intermetallic TaAu5 (space group P4/mmm) was studied in SevenNet-l3i5 (machine-learned potential), where its volume equals 17.9 A^3/atom.
Mn3WO6 (space group R-3) was studied in optB88-vdW+U (remark: not the ground state), where its volume equals 12.2 A^3/atom. In the lab, Mn3WO6 (R-3) shows a volume of 11.96 Å³/atom (diffraction).
ZnAl2O4 spinel was studied in DFT (PBEsol), where its volume equals 9.5 A^3/atom. Experimentally, it has a volume of 9.46 Å³/atom (diffraction).
Within DFT-LDA, intermetallic Nb5WMo4 (space group P4/mmm) is found to have a volume of 16.1 A^3/atom.
Within DFT (PBEsol), Cr7Ga3 (space group C2/m) (remark: doubtful) is found to have a volume of 12.5 A^3/atom.
intermetallic Sn3Bi (space group I-42d) was studied in AM05, where its volume equals 28.9 A^3/atom.
Ag2FeGeSe4 (space group Pmn21) was studied in DFT (PBEsol) (remark: not the ground state), where its volume equals 23.8 A^3/atom.
Within PET-OMat-S (machine-learned potential), BaSrNi2Rh4In8 (space group P2/m) is found to have a volume of 22.2 A^3/atom.
Ti5Al3C (titanium aluminum carbide) (space group P63/mcm) was studied in PET-OMAD-S (machine-learned potential), where its volume equals 14.9 A^3/atom.
Na5CuN2 (sodium copper nitride) (space group I4/mmm) (at 6 GPa) was studied in MACE-MPA-0 (machine-learned potential), where its volume equals 20.3 A^3/atom.
intermetallic Au4Cu3 (space group Immm) was studied in SevenNet-l3i5 (machine-learned potential), where its volume equals 15.5 A^3/atom.
Within DFT (PBEsol), CrMoO6 (chromium molybdenum oxide) (space group P4/mmm) is found to have a volume of 12.6 A^3/atom.
Within GFN1-xTB (tight binding), SbAl4PAs4 (space group Imm2) is found to have a volume of 23.0 A^3/atom.
Within MACE-MPA-0 (machine-learned potential), Mn2FeCo4Ni5 (space group Pmm2) is found to have a volume of 11.3 A^3/atom.
Within HSE06 hybrid DFT, intermetallic VMnAl2 (space group P4/mmm) (remark: doubtful) is found to have a volume of 14.5 A^3/atom.
Within SevenNet-l3i5 (machine-learned potential), intermetallic AuPdSn4 (space group I-4m2) is found to have a volume of 24.1 A^3/atom.
Ba2CoLiN (barium cobalt lithium nitride) (space group P4/mmm) was studied in DFT (PBEsol), where its volume equals 23.2 A^3/atom.
Ga2AlB2P5 (space group R3m) was studied in DFT (PBEsol), where its volume equals 16.6 A^3/atom.
UAl2 (space group Fd-3m) was studied in HSE06 hybrid DFT (remark: doubtful), where its volume equals 19.4 A^3/atom.
Within HSE06 hybrid DFT, intermetallic HgTaNi2 (space group P4/mmm) is found to have a volume of 14.9 A^3/atom.
Within r2SCAN meta-GGA, Mg3In2P4 (magnesium indium phosphide) (space group C2/c) (at 6 GPa) is found to have a volume of 20.7 A^3/atom.
Within HSE06+D3, S (space group P3221) is found to have a volume of 26.8 A^3/atom. When S (Fddd) is measured, the volume is 26.15 Å³/atom (293 K, diffraction).
Within r2SCAN meta-GGA, BaCuTeO6 (space group P312) is found to have a volume of 14.7 A^3/atom.
Within HSE06 hybrid DFT, BeCd4S5 (space group I-4) is found to have a volume of 22.7 A^3/atom.
Within N12, Ta2MoGe2Si4 (space group C2) (at 6 GPa) is found to have a volume of 14.0 A^3/atom.
γ-PbGe4O9 (uniaxially strained by +3.6% along [100]) was studied in DFT (PBEsol), where its volume equals 13.0 A^3/atom. Measurements on unstrained PbGe4O9 (C2) find a volume of 12.59 Å³/atom (diffraction).
GaAlP2 (gallium aluminum phosphide) (space group P3m1) was studied in WC, where its volume equals 20.3 A^3/atom.
C22H12N2O2S (space group P-1) (at 4 GPa) was studied in rVV10, where its volume equals 8.5 A^3/atom. When C22H12N2O2S (P-1) at ambient pressure is measured, the volume is 10.21 Å³/atom (173 K, diffraction).
intermetallic YPdTl (space group P-62m) was studied in PET-MAD-S 1.6 (machine-learned potential), where its volume equals 22.2 A^3/atom. In experiments on YPdTl (P-62m), the volume is 21.67 Å³/atom (diffraction).
Within HSE12, Zn8Ge (zinc germanide) (space group I4/mmm) is found to have a volume of 15.7 A^3/atom.
Bi3SbSeTe5 (space group Pm) was studied in MACE-MPA-0+D3(BJ) (machine-learned potential), where its volume equals 32.4 A^3/atom.
Within r2SCAN meta-GGA, wurtsalt ZnZrN2 (space group P3m1) is found to have a volume of 12.3 A^3/atom.